First-principles data

Experimentally, CrF2 (P21/c) has a density of 3.79 g/cm³ (monoclinic). r2SCAN+U gives CrF2 [P21/c] a mass density of 3.81 g/cm^3.
r2SCAN gives FeLa$_2$As$_4$ [P2$_1$, no. 4] an enthalpy of formation of -1.0 eV per atom.
As measured, RbNiCl3 (P63/mmc) has an ordered moment of 1.3 μB (for Ni, neutron diffraction). PBE predicts that hexagonal perovskite rubidium nickel trichloride has a maximum local magnetic moment of 1.46 μ_B, a volume magnetization μ$_{0M}$ of 0.00 T and an energetic preference for ferromagnetism over the lowest-lying alternative ordering of -8 meV per magnetic atom.
r2SCAN predicts that ReFeCe$_2$N$_6$ [P2$_1$/c, no. 14] has a magnetic moment per atom of 0.2 μ_B/atom.
r2SCAN gives Bi$_5$TlNa$_2$ [I4/mmm, no. 139] a mass density of 8.95 g/cm^3, an energy relative to competing phases of 59 meV per atom, an energy of cohesion of 2.10 eV per atom and a DOS(E$_F$) of 0.49 per eV per atom.
As measured, CoBe (Pm-3m) has a density of 6.307 g/cm³ (X-ray density). r2SCAN predicts that CoBe [Pm-3m] has a mass density of 6.62 g/cm^3, an energy of cohesion of 4.44 eV per atom and a DOS(E$_F$) of 0.848 per eV per atom.
r2SCAN predicts that Fe$_2$TiP$_2$ [I4/mmm, no. 139] has a modulus of elasticity in shear of 112 GPa and an E-modulus of 287 GPa.
r2SCAN+rVV10 predicts that RuMnCl$_6$ [R3, no. 146] (remark: the magnetic order is undecided) has a magnetic moment per atom of 0.4 μ_B/atom.
a fit to the RPA's screening (on r2SCAN's bands) predicts that CdI2-type magnesium dichloride has an inverse screening radius of 1.31 Å⁻¹.
PBE gives Na4MoO5 [C2/c] a magnetic moment per atom of 0.0 μ_B/atom.
r2SCAN predicts that Ni$_2$VNbB$_2$ [Pmn2$_1$, no. 31] has a magnetic moment per atom of 0.0 μ_B/atom.
r2SCAN+U with independent particles and HSE06's gap, at long wavelengths predicts that MnUF6 [Fm-3m] (gap: HSE06, wavelength: 589, thickness: 500) has a static refractive index in the independent-particle approximation of 1.44 and an independent-particle birefringence Δn in the long-wavelength limit of 0.003.